Computed values

Within DFT (PBE), orthorhombic Si2GeC (Ama2, No. 40) is found to have a density of 3.728 g/cm³, a mean distance to the nearest neighbour of 1.970 Å, a lattice constant a of 3.412 Å, a lattice constant b of 10.19 Å, a lattice constant c of 7.218 Å and a mean distance from Ge to its 4 nearest neighbours of 2.295 Å.

Within PBE+D3(BJ), Se substituting for S (site 1 of 6) in PdTiMoS6 (Cm) (1 in 30) is found to have a substitution energy of 0.3 eV.

A neutral Se vacancy (next to 1 Bi and 5 Sb) in a sheet of BiSb3Se2Te4 (20-atom cell) was studied in DFT (PBE), where its electron affinity equals 4.1 eV.

The (110) surface plane of B2 RuAl (film 8.5 angstroms in thickness) was studied in DFT (PBE), where its mean distance to the nearest neighbour equals 2.588 Å, its distance between the film's outermost nuclei equals 6.332 Å and its shortest distance between two atoms equals 2.584 Å.

Within DFT (PBE), orthorhombic Mg14ZnGa (Amm2, No. 38) is found to have a density of states within about 0.4 eV of the Fermi level of 0.399 states/eV per atom.

Within MACE-MPA-0 (machine-learned potential), the (110) surface plane of R-Nb2O5 (C2/m, No. 12) (film 11.0 angstroms in thickness) is found to have a surface energy of 0.6 J/m².

Within DFT (PBE), hexagonal CsCoCl3 (P6_3/mmc, No. 194) is found to have a magnetic moment of 0.6 μB per atom.

monoclinic Cd3ZnSeSTe2 (Cm, No. 8) was studied in PET-MAD-S 1.6 (machine-learned potential), where its formation energy equals -0.7 eV per atom.

tetragonal In2AsP (P-4m2, No. 115) was studied in r2SCAN+D3(BJ), where its volume equals 27 Å³ per atom.

trigonal K2BiAsSnS6 (P3, No. 143) was studied in RPBE, where its hole mass (harmonic mean over directions) equals 0.861 m_e.

A slab model of the (110) surface of CuCl (about 9 Å thick, with iodine in place of the outermost chlorine) was studied in PBE+D3(BJ), where its electron affinity equals 3.7 eV.

The (010) surface plane of CaC2-II (C2/c, No. 15) (film 4.1 angstroms in thickness) was studied in DFT (PBEsol), where its surface energy equals 0.8 J/m².

Within AM05, Ta on the Ti site in orthorhombic TiNbGe4 (F222, No. 22) (with 25% tantalum) is found to have a density of states within about 0.4 eV of the Fermi level of 0.373 states/eV per atom.

Within PBE+D3, the (110) surface plane of rock-salt ZnO (film 10.7 angstroms in thickness) (remark: doubtful: it includes the strain energy of another functional's geometry) is found to have a surface energy of 1.8 J/m².

Within DFT (PBEsol), monoclinic Al2Ga2PAs2Sb (P2, No. 3) is found to have a volume of 24 Å³ per atom.

orthorhombic Al4PAs3 (Amm2, No. 38) was studied in SevenNet-l3i5 (machine-learned potential), where its volume equals 23 Å³ per atom.

Within DFT (PBEsol), a neutral Bi-site vacancy in pyrite-type PtBi2 (Pa-3, No. 205) (24-atom supercell, Bi-rich conditions) is found to have a formation energy of 2.2 eV.

The (010) surface of SnGeSb2Te5 (Cm) (6.1 Å film) was studied in DFT (r2SCAN), where its ionization energy equals 4.4 eV.

Within DFT (PBE), the (001) surface plane of orthorhombic AlCu (Pmmn, No. 59) (film 15.5 angstroms in thickness) is found to have a work function of 4.2 eV.

In experiments on CdSeO4 (phase not stated), the formation enthalpy is -151.3 kcal/mol (298 K). CdSeO4 (Pmn21) was studied in MACE-MPA-0 (machine-learned potential), where its formation energy equals -1.0 eV per atom.

Within DFT (PBEsol), orthorhombic CaSb2 (Cmcm, No. 63) is found to have a volume of 27 Å³ per atom.

Within DFT (PBE), As substituting for S in BaS2 (C2/c) (25% As) (remark: doubtful) is found to have a net spin moment of the cell of 0.371 μB and a largest spin moment on one atom of 0.079 μB.

A neutral Pb vacancy (site 2 of 2) in MgPb3I8 (P2/m) (24-atom cell, from the pure elements) was studied in rSCAN (remark: doubtful: it includes the strain energy of another functional's geometry), where its formation energy equals 3.6 eV.

Within DFT (PBEsol), tetragonal LaRh2InSb (I4mm, No. 107) is found to have a density of states within about 0.2 eV of the Fermi level of 0.697 states/eV per atom.

Within PW91, a (110) film of Si2N2O (about 9 Å thick, with P for the outermost N) is found to have an electron affinity of 3.8 eV.

Within DFT (PBE), a neutral Sn-site vacancy in a sheet of SnSe2 (36-atom supercell) is found to have an electron affinity of 5.2 eV.

Within RPBE, the (010) surface of Na3ScCl6 (P21/c) (3.6 Å film) is found to have an electron affinity of 4.1 eV.

The (100) surface plane of monoclinic SnPb3Se2Te2 (C2/m, No. 12) (film 14.4 angstroms in thickness) was studied in DFT (PBEsol), where its mean distance to the nearest neighbour equals 2.966 Å, its distance between the film's outermost nuclei equals 13.38 Å and its shortest distance between two atoms equals 2.852 Å.

Within DFT (PBEsol), a neutral Si-on-S antisite in MgAg2SiS4 (I-4) (32-atom cell) is found to have a mean outward shift of the defect site's first shell of neighbours of 0.056 Å and a largest shift of a host atom of 0.188 Å.

Measurements on MnAs (hexagonal NiAs-type, P63/mmc) find a saturation moment per atom of 1.7 μB (single crystal, 0 K, magnetization). orthorhombic MnAs (Pnma, No. 62) was studied in DFT (PBE), where its magnetic moment equals 0.8 μB per atom.

Within PET-OMat-S (machine-learned potential), cubic double perovskite Sr2CrReO6 is found to have a volume of 12 Å³ per atom.

hexagonal Sc2AgTiN4 (P-6m2, No. 187) was studied in PW91, where its density of states within about 0.4 eV of the Fermi level equals 0.208 states/eV per atom.